{"formula": "MnAl2O4 (manganese aluminum oxide)", "sg": "Fd-3m", "case": "constrained to the MnV2O4 lattice", "xc": "r²SCAN", "theoretical band gap [eV]": 2.27}
{"formula": "Al2Mo", "sg": "P4/mmm", "xc": "PBE", "volume [Å^3/atom]": 19.2}
{"formula": "GaIn3N4", "sg": "P3m1", "xc": "mBJ", "theoretical direct band gap [eV]": 1.058}
{"formula": "Sn2Si", "sg": "Imma", "case": "+1% uniaxial strain along [010]", "xc": "vdW-DF", "theoretical band gap [eV]": 0.00}
{"formula": "CdZrO3 (cadmium zirconate)", "sg": "R3c", "case": "+1.5% uniaxial strain parallel to [1-100]", "xc": "PBE", "electron band mass [mₑ]": 0.42}
{"formula": "zinc-blende ZnS", "sg": "F-43m", "experiment": "band gap 3.6 eV (β, 0 K)", "xc": "GW (G₀W₀@PBEsol)", "theoretical band gap [eV]": 3.33}
{"formula": "8H-SiC", "sg": "P63mc", "case": "started as P63mc (form 1)", "experiment": "SiC (phase not stated): formation enthalpy -65.3 kJ/mol (298 K, marked uncertain)", "xc": "r²SCAN+D3(BJ)", "remark": "doubtful: it includes the strain energy of another functional's geometry", "formation energy per atom [eV/atom]": -0.38}
{"formula": "Bi2Ir", "sg": "P2_1/c", "experiment": "a = 6.901, b = 6.788, c = 6.962 Å (powder, cell quoted from ICSD 424397, on the paper's own axes)", "xc": "PBEsol", "theoretical density [g cm⁻³]": 13.81, "mean nearest-neighbour distance [Å]": 2.709, "a-axis length [Å]": 6.888, "b lattice parameter [Å]": 6.805, "unit-cell parameter c [Å]": 6.978, "β angle of the conventional unit cell [degrees]": 116.2}
{"formula": "InO6Sc3", "sg": "Cm", "case": "(010) plane strained biaxially by +3.6%", "xc": "PBE", "strain energy [meV per atom]": 27.41, "average of the two in-plane principal stresses (tension taken as positive) [GPa]": 9.585}
{"formula": "beta-germanium(IV) nitride", "sg": "P6_3/m", "case": "initialized in the P63/m phase", "xc": "PBE", "volume [Å^3/atom]": 13.0}
{"formula": "Ga4InP5", "sg": "I-4", "case": "constrained to the InGa4As5 lattice", "xc": "LDA", "electron band mass [mₑ]": 0.04}
{"formula": "MnO6ReSr2", "sg": "Fm-3m", "experiment": "MnO6ReSr2 (double perovskite, P21/c): saturation moment per atom 0.28 μB (4.2 K, at 5 T)", "xc": "r²SCAN", "magnetic moment [Bohr magnetons per atom]": 0.56}
{"formula": "Cl5INa6", "sg": "Cmmm", "xc": "PBEsol", "remark": "without LO-TO splitting", "highest-frequency Γ mode without LO–TO splitting [1/cm]": 248}
{"formula": "Al4MoPt2Ru2", "sg": "P3m1", "xc": "r²SCAN", "remark": "doubtful: the average over energy may be far from the value at the Fermi level itself, and can even change the other way", "DOS within ~0.2 eV of EF [states/eV per atom]": 0.664}
{"formula": "Pd2Si (dipalladium silicide)", "sg": "P-62m", "experiment": "volume 13.94 Å³/atom (diffraction)", "xc": "MACE-MPA-0 (machine-learned potential)", "volume [Å^3/atom]": 14.5}
{"formula": "AlHf4N3", "sg": "P6_3/mmc", "case": "constrained to the Ti4AlN3 lattice", "xc": "PBEsol", "DOS within ~0.4 eV of EF [states/eV per atom]": 0.195}